Volume, by material and method

### C7H6CuN4 (Cmcm)
| source | value | notes |
|---|---|---|
| r2SCAN+rVV10 | 10.52 Å³/atom | calculated |
| experiment | 10.96 Å³/atom | 298 K, diffraction |

### Ba3Ta2S8 (P2/m)
| source | value | notes |
|---|---|---|
| r2SCAN+rVV10 | 25.08 Å³/atom | calculated |
| experiment | 25.06 Å³/atom | diffraction |

### IO2 (P21/c)
| source | value | notes |
|---|---|---|
| r2SCAN | 16.68 Å³/atom | calculated |
| r2SCAN+rVV10 | 15.83 Å³/atom | calculated |
| experiment | 16.22 Å³/atom | 298 K, diffraction |

### CaCuV2O7 (P2/c)
| source | value | notes |
|---|---|---|
| r2SCAN | 13.73 Å³/atom | calculated |
| r2SCAN+U | 13.76 Å³/atom | calculated |
| experiment | 13.67 Å³/atom | diffraction |

### Na3B3O4(OH)4 (Cc)
| source | value | notes |
|---|---|---|
| r2SCAN | 9.38 Å³/atom | calculated |
| r2SCAN+rVV10 | 9.2 Å³/atom | calculated |
| experiment | 9.50 Å³/atom | 293 K, diffraction |

### LaCo2As2 (I4/mmm)
| source | value | notes |
|---|---|---|
| PET-OMat-S (machine-learned potential) | 17.44 Å³/atom | calculated |
| SevenNet-l3i5 (machine-learned potential) | 17.41 Å³/atom | calculated |
| PBEsol | 16.62 Å³/atom | calculated |
| SevenNet-0 (machine-learned potential) | 17.44 Å³/atom | calculated |
| LDA | 16.28 Å³/atom | calculated |
| r2SCAN | 17.26 Å³/atom | calculated |
| PBE | 17.45 Å³/atom | calculated |
| experiment | 17.21 Å³/atom | 298 K, diffraction |

### Rb2PbO3 (Cmc21)
| source | value | notes |
|---|---|---|
| r2SCAN+rVV10+SOC | 19.92 Å³/atom | calculated |
| PBEsol | 20.16 Å³/atom | calculated |
| HSE06 | 20.54 Å³/atom | calculated |
| optPBE-vdW | 21.21 Å³/atom | calculated |
| HSE06+D3 | 19.48 Å³/atom | calculated |
| r2SCAN | 20.42 Å³/atom | calculated |
| PBE | 21.37 Å³/atom | calculated |
| r2SCANh | 20.23 Å³/atom | calculated |
| experiment | 20.34 Å³/atom | diffraction |

### C10H12F6FeN4O6S2 (P-1)
| source | value | notes |
|---|---|---|
| r2SCAN+rVV10 | 11.25 Å³/atom | calculated |
| experiment | 12.27 Å³/atom | 173 K, diffraction |

### C6H16GeI2P2 (P-1)
| source | value | notes |
|---|---|---|
| r2SCAN+rVV10 | 12.25 Å³/atom | calculated |
| experiment | 12.36 Å³/atom | 120 K, diffraction |

### CeVO3 (Pm-3m)
| source | value | notes |
|---|---|---|
| MACE-MPA-0 (machine-learned potential) | 12.11 Å³/atom | calculated |
| PET-OMat-S (machine-learned potential) | 12.18 Å³/atom | calculated |
| PBEsol | 11.07 Å³/atom | calculated |
| experiment | 11.86 Å³/atom | diffraction |

### KCa7Si3O12F3 (P31c)
| source | value | notes |
|---|---|---|
| r2SCAN | 12.82 Å³/atom | calculated |
| experiment | 12.95 Å³/atom | 298 K, diffraction |

### Sm3FeGaS7 (P63)
| source | value | notes |
|---|---|---|
| PBE | 21.41 Å³/atom | calculated |
| r2SCAN | 21.37 Å³/atom | calculated |
| experiment | 21.08 Å³/atom | 293 K, diffraction |

### K3SbTe3 (P213)
| source | value | notes |
|---|---|---|
| r2SCAN | 40.85 Å³/atom | calculated |
| r2SCAN+rVV10 | 39.07 Å³/atom | calculated |
| HSEsol | 39.31 Å³/atom | calculated |
| experiment | 40.09 Å³/atom | diffraction |

### Han blue (BaCuSi4O10)
| source | value | notes |
|---|---|---|
| r2SCAN+U | 14.15 Å³/atom | calculated |
| r2SCAN | 14.14 Å³/atom | calculated |
| experiment | 13.98 Å³/atom | 298 K, diffraction |
| experiment | 13.98 Å³/atom | diffraction |
| experiment | 13.96 Å³/atom | diffraction |

### delta′-Ti2N
| source | value | notes |
|---|---|---|
| PBEsol | 12.33 Å³/atom | calculated |
| BEEF-vdW | 12.74 Å³/atom | calculated |
| r2SCAN | 12.58 Å³/atom | calculated |
| LDA | 12.05 Å³/atom | calculated |
| TM | 12.56 Å³/atom | calculated |
| HSE06 | 12.37 Å³/atom | calculated |
| PET-MAD-S 1.6 (machine-learned potential) | 12.56 Å³/atom | calculated |
| revTPSS | 12.52 Å³/atom | calculated |
| experiment | 12.58 Å³/atom | diffraction |

### zircon-type LuPO4 (I41/amd)
| source | value | notes |
|---|---|---|
| r2SCAN | 11.46 Å³/atom | calculated |
| RPBE | 12.22 Å³/atom | calculated |
| PBEsol | 11.45 Å³/atom | calculated |
| r2SCAN0 | 11.35 Å³/atom | calculated |
| PBE0 | 11.55 Å³/atom | calculated |
| LDA | 11.14 Å³/atom | calculated |
| PBE | 11.84 Å³/atom | calculated |
| MS2 | 11.48 Å³/atom | calculated |
| experiment | 11.40 Å³/atom | diffraction |